formula, symmetry, case, functional, remark, result, observed
monoclinic Cd2Zn3S5, "Cm, monoclinic", "neutral interstitial Zn, 30-atom simulation cell", DFT (PBE), -, computed largest energy gap near the Fermi level 1.057 eV; computed energy of the lowest unoccupied state relative to the highest occupied state 0.335 eV, -
tetragonal In3GaP4, "P-4m2, tetragonal", "neutral Cu interstitial, biaxial ε_∥ = +1.6%, (001) plane in the ordered lattice's basis, cell size 32 atoms, μ_i at pure-element values", PBEsol+D3, doubtful: it includes the strain energy of another functional's geometry, formation energy 1.58 eV, -
orthorhombic In3AlAs3Bi, "Amm2, orthorhombic", "Si atom occupying a Bi lattice site, 1 out of 4", PET-OMat-S (machine-learned potential), -, substitutional energy 0.11 eV, -
D023 zirconium trialuminide, "I4/mmm, tetragonal", "(100) facet, film thickness 8.0 Å", DFT (PBEsol), -, surface energy γ 1.87 J m-2, -
trigonal HfZrS3Te, "P3m1, trigonal", -, SCAN, -, density of states within about 0.4 eV of the Fermi energy 0.180 states/eV per atom, -
orthorhombic tungsten diphosphide, "Cmc21, orthorhombic", -, DFT (PBE), -, volume per atom 14.9 A^3/atom, volume 14.64 Å³/atom (diffraction)
monoclinic Sc2BiSbSe4Te2, "Cm, monoclinic", -, DFT (LDA), doubtful: it includes the strain energy of another functional's geometry, formation energy -0.98 eV atom⁻¹, -
BiSbTe3, R3m, "sheet, 2 layers", r2SCAN+D4, doubtful, EA 4.33 eV, -
cubic CsRbSnI6, "F-43m, cubic", -, MACE-MPA-0 (machine-learned potential), -, formation energy -1.07 eV atom⁻¹, -
tetragonal AGS, -, "(110) facet, film thickness 6.0 Å", PBE0@PBE, -, IP 7.15 eV, -
monoclinic SiGeCOS, "Cc, monoclinic", -, PW91, doubtful: it includes the strain energy of another functional's geometry, energy relative to the composition-weighted average of Ge2COS and Si2COS in their Cc forms 12.28 meV/atom, -
cubic palladium diarsenide, "Pa-3, cubic", "neutral Pd vacancy defect, As-rich environment, 24 atoms per supercell", PET-OMat-S (machine-learned potential), -, formation energy 2.33 eV, -
monoclinic Ni2Cu3, "C2/m, monoclinic", -, MACE-MPA-0 (machine-learned potential), -, formation energy 0.01 eV atom⁻¹, -
tetragonal Ti2NbN3, "I4/mmm, tetragonal", "(001) facet, film thickness 19.2 Å", DFT (PBEsol), -, average nearest-neighbor distance 2.085 Å; distance between the top and bottom atomic planes of the slab 17.29 Å; shortest interatomic distance d_min 2.036 Å, -
NiS, Fm-3m, "(001) surface, 14.0 Å film", DFT (PBE), -, density of states within about 0.2 eV of the Fermi energy 0.799 states/eV per atom, -
orthorhombic InGa4P2Sb3, "Imm2, orthorhombic", -, DFT (r2SCAN), -, volume per atom 26.3 A^3/atom, -